Computed values

As measured, PtSb2 (Pa-3) has a formation enthalpy of -159.6 kJ/mol, or -0.5514 eV/atom (powder, high-temperature direct synthesis calorimetry). According to DFT (r2SCAN), pyrite-type platinum diantimonide (#205) has a formation energy of -0.53 eV/atom.
At the HSEsol level, Cs2SbCl6 (I41/amd) shows a calculated least direct gap of 0.91 eV, a density of 3.48 g/cm³ and an energy above competing phases of -11 meV/atom.
According to DFT (r2SCAN), Rh2PdH5 (P3m1) has a volume of 7.4 Å³/atom.
According to r²SCAN+U, CaNiO3 (R-3) has a density of 4.36 g/cm³.
At the r²SCAN+rVV10 level, MgGe<sub>2</sub>N<sub>2</sub> (#164) shows a density of 4.87 g/cm³ and a cohesive energy of 4.18 eV/atom.
At the DFT (r2SCAN) level, V3Mn2 (P4/nmm) shows a formation energy of -0.13 eV/atom.
At the optB86b-vdW level, BaSnF4 (P4/nmm) shows a magnetic moment of 0.00 μB/atom.
At the hybrid DFT (HSE06) level, BiRa<sub>2</sub>I (#227) shows a calculated least direct gap of 1.35 eV.